{"compound": "AgAlPt2Ta12", "space_group": "P2/m", "method": "MACE-MPA-0 (machine-learned potential)", "Hill-averaged shear modulus GH [GPa]": 83.62, "polycrystalline Young's modulus (Hill) [GPa]": 220.2, "Poisson's ratio from the Hill-averaged bulk and shear moduli": 0.317, "speed of sound (longitudinal, polycrystalline) [km s⁻¹]": 4.383, "polycrystalline transverse sound velocity [km s⁻¹]": 2.271, "Debye characteristic temperature from elastic data [K]": 292.9}
{"compound": "BC8 carbon", "experiment": "C (diamond, Fd-3m): shear modulus = 532.6 GPa (single crystal, GHz-ultrasonic interferometry), Young's modulus = 1000 GPa (type IIa), Poisson's ratio = 0.07 (CVD), microindentation hardness = 8000 kgf/mm² (50 g load), longitudinal speed of sound = 17.5 km/s", "method": "Tersoff (force field)", "Hill-averaged shear modulus GH [GPa]": 396.9, "polycrystalline Young's modulus (Hill) [GPa]": 892.6, "energy per atom referenced to the R-3 structure [meV atom⁻¹]": -478.4, "Poisson's ratio from the Hill-averaged bulk and shear moduli": 0.125, "theoretical Vickers hardness (Hv, empirical model) [GPa]": 59.93, "speed of sound (longitudinal, polycrystalline) [km s⁻¹]": 15.87}
{"compound": "InGaPSb", "space_group": "Pmm2", "method": "PBE", "Hill-averaged shear modulus GH [GPa]": 28.72, "polycrystalline Young's modulus (Hill) [GPa]": 72.42, "Poisson's ratio from the Hill-averaged bulk and shear moduli": 0.261, "theoretical Vickers hardness (Hv, empirical model) [GPa]": 4.337, "speed of sound (longitudinal, polycrystalline) [km s⁻¹]": 4.221, "polycrystalline transverse sound velocity [km s⁻¹]": 2.401}
{"compound": "YAlN2", "space_group": "P4/mmm", "method": "PW91", "Hill-averaged shear modulus GH [GPa]": 133.6, "polycrystalline Young's modulus (Hill) [GPa]": 319.9, "elastic modulus C11 [GPa]": 361.8, "elastic modulus C12 [GPa]": 62.39, "elastic modulus C13 [GPa]": 100.1}
{"compound": "MnNNb", "space_group": "I-4m2", "method": "MACE-MPA-0 (machine-learned potential)", "Hill-averaged shear modulus GH [GPa]": 78.22, "polycrystalline Young's modulus (Hill) [GPa]": 192.6, "elastic modulus C11 [GPa]": 318.6, "elastic modulus C12 [GPa]": 110.3, "elastic modulus C13 [GPa]": 61.63, "elastic modulus C33 [GPa]": 118.7}
{"compound": "Ge3Pb3Sn2", "space_group": "P3m1", "method": "PBE", "Hill-averaged shear modulus GH [GPa]": 15.13, "polycrystalline Young's modulus (Hill) [GPa]": 39.61, "elastic modulus C11 [GPa]": 53.84, "elastic modulus C12 [GPa]": 26.50, "elastic modulus C13 [GPa]": 21.35, "elastic modulus C33 [GPa]": 65.76}
{"compound": "AsBaGeNi2", "space_group": "C2/m", "method": "SevenNet-0 (machine-learned potential)", "Hill-averaged shear modulus GH [GPa]": 19.10, "polycrystalline Young's modulus (Hill) [GPa]": 51.79}
{"compound": "Cs2HgSe", "space_group": "Fm-3m", "system": "on the lattice of Cs2HgTe", "method": "PET-OMAD-S+D3(BJ) (machine-learned potential)", "Hill-averaged shear modulus GH [GPa]": 7.25, "polycrystalline Young's modulus (Hill) [GPa]": 17.86, "elastic modulus C11 [GPa]": 16.90, "elastic modulus C12 [GPa]": 8.23, "elastic modulus C44 [GPa]": 10.21, "Poisson's ratio from the Hill-averaged bulk and shear moduli": 0.232}
{"compound": "ordered Sc0.5Al0.5N", "space_group": "P4/mmm", "method": "r2SCAN", "Hill-averaged shear modulus GH [GPa]": 183.8, "polycrystalline Young's modulus (Hill) [GPa]": 436.2, "elastic modulus C11 [GPa]": 503.9, "elastic modulus C12 [GPa]": 54.11, "elastic modulus C13 [GPa]": 140.8}
{"compound": "titanium orthosilicate (TiSiO4)", "space_group": "R-3m", "method": "SevenNet-l3i5 (machine-learned potential)", "Hill-averaged shear modulus GH [GPa]": 25.44, "polycrystalline Young's modulus (Hill) [GPa]": 70.69, "elastic modulus C11 [GPa]": 146.2, "elastic modulus C12 [GPa]": 92.54, "elastic modulus C13 [GPa]": 81.93, "elastic modulus C33 [GPa]": 153.2}
{"compound": "ordered Sn0.125Ge0.875", "space_group": "P3m1", "method": "PBEsol", "Hill-averaged shear modulus GH [GPa]": 38.94, "polycrystalline Young's modulus (Hill) [GPa]": 96.69, "elastic modulus C11 [GPa]": 116.2, "elastic modulus C12 [GPa]": 39.55, "elastic modulus C13 [GPa]": 28.15, "elastic modulus C33 [GPa]": 137.3}
{"compound": "PtS4Sn", "space_group": "P2/m", "method": "PET-OMat-S+D3(BJ) (machine-learned potential)", "Hill-averaged shear modulus GH [GPa]": 31.43, "polycrystalline Young's modulus (Hill) [GPa]": 77.41, "Poisson's ratio from the Hill-averaged bulk and shear moduli": 0.231}
{"compound": "rock-salt GeSe", "space_group": "Fm-3m", "method": "WC", "Hill-averaged shear modulus GH [GPa]": 49.54, "polycrystalline Young's modulus (Hill) [GPa]": 119.6, "elastic modulus C11 [GPa]": 188.2, "elastic modulus C12 [GPa]": 8.17, "elastic modulus C44 [GPa]": 32.45, "Poisson's ratio from the Hill-averaged bulk and shear moduli": 0.207}
{"compound": "In2O9Si3", "space_group": "P6_3/mcm", "method": "MACE-MPA-0 (machine-learned potential)", "Hill-averaged shear modulus GH [GPa]": 44.41, "polycrystalline Young's modulus (Hill) [GPa]": 119.8, "Poisson's ratio from the Hill-averaged bulk and shear moduli": 0.349, "speed of sound (longitudinal, polycrystalline) [km s⁻¹]": 6.727, "polycrystalline transverse sound velocity [km s⁻¹]": 3.238, "Debye characteristic temperature from elastic data [K]": 463.1}
{"compound": "Al3P2As", "space_group": "Cc", "method": "MACE-MPA-0+D3(BJ) (machine-learned potential)", "Hill-averaged shear modulus GH [GPa]": 41.50, "polycrystalline Young's modulus (Hill) [GPa]": 109.3}
{"compound": "Au3PdSb", "space_group": "P2/m", "method": "PET-OMat-S (machine-learned potential)", "Hill-averaged shear modulus GH [GPa]": 11.08, "polycrystalline Young's modulus (Hill) [GPa]": 31.67}
{"compound": "Ga2Al2N3Sb", "space_group": "Pm", "method": "PET-OMAD-S (machine-learned potential)", "Hill-averaged shear modulus GH [GPa]": 34.07, "polycrystalline Young's modulus (Hill) [GPa]": 88.59, "Poisson's ratio from the Hill-averaged bulk and shear moduli": 0.300, "speed of sound (longitudinal, polycrystalline) [km s⁻¹]": 4.970, "polycrystalline transverse sound velocity [km s⁻¹]": 2.656, "Debye characteristic temperature from elastic data [K]": 355.4}
{"compound": "O2S2TiZr", "space_group": "Cmmm", "method": "MACE-MPA-0 (machine-learned potential)", "Hill-averaged shear modulus GH [GPa]": 46.70, "polycrystalline Young's modulus (Hill) [GPa]": 122.0}
{"compound": "CdSSeZn", "space_group": "R3m", "method": "PBE", "Hill-averaged shear modulus GH [GPa]": 21.42, "polycrystalline Young's modulus (Hill) [GPa]": 56.90, "elastic modulus C11 [GPa]": 88.08, "elastic modulus C12 [GPa]": 39.82, "elastic modulus C13 [GPa]": 35.29}
{"compound": "Hf3Zr3WN7", "space_group": "I4mm", "method": "PET-OMAD-S (machine-learned potential)", "Hill-averaged shear modulus GH [GPa]": 127.2, "polycrystalline Young's modulus (Hill) [GPa]": 328.2, "elastic modulus C11 [GPa]": 429.1, "elastic modulus C12 [GPa]": 242.4, "elastic modulus C13 [GPa]": 112.2, "elastic modulus C33 [GPa]": 554.4}
{"compound": "AlIn2P3", "space_group": "I-4m2", "method": "GFN1-xTB (tight binding)", "Hill-averaged shear modulus GH [GPa]": 27.83, "polycrystalline Young's modulus (Hill) [GPa]": 73.74, "elastic modulus C11 [GPa]": 114.5, "elastic modulus C12 [GPa]": 41.03, "elastic modulus C13 [GPa]": 58.02, "elastic modulus C33 [GPa]": 88.57}
{"compound": "ordered InP0.5Sb0.5", "space_group": "R3m", "method": "PET-OMat-S (machine-learned potential)", "Hill-averaged shear modulus GH [GPa]": 20.67, "polycrystalline Young's modulus (Hill) [GPa]": 53.48, "elastic modulus C11 [GPa]": 72.72, "elastic modulus C12 [GPa]": 28.61, "elastic modulus C13 [GPa]": 25.80, "elastic modulus C33 [GPa]": 83.14}
{"compound": "NbSiW", "space_group": "P-62m", "method": "WC", "Hill-averaged shear modulus GH [GPa]": 121.6, "polycrystalline Young's modulus (Hill) [GPa]": 312.8, "elastic modulus C11 [GPa]": 403.8, "elastic modulus C12 [GPa]": 172.7, "elastic modulus C13 [GPa]": 176.0, "elastic modulus C33 [GPa]": 341.9}
{"compound": "MoSeTe", "space_group": "P-6m2", "method": "PET-MAD-S 1.6+D3(BJ) (machine-learned potential)", "Hill-averaged shear modulus GH [GPa]": 29.27, "polycrystalline Young's modulus (Hill) [GPa]": 69.68, "elastic modulus C11 [GPa]": 140.4, "elastic modulus C12 [GPa]": 16.36, "elastic modulus C13 [GPa]": 11.24, "elastic modulus C33 [GPa]": 38.98}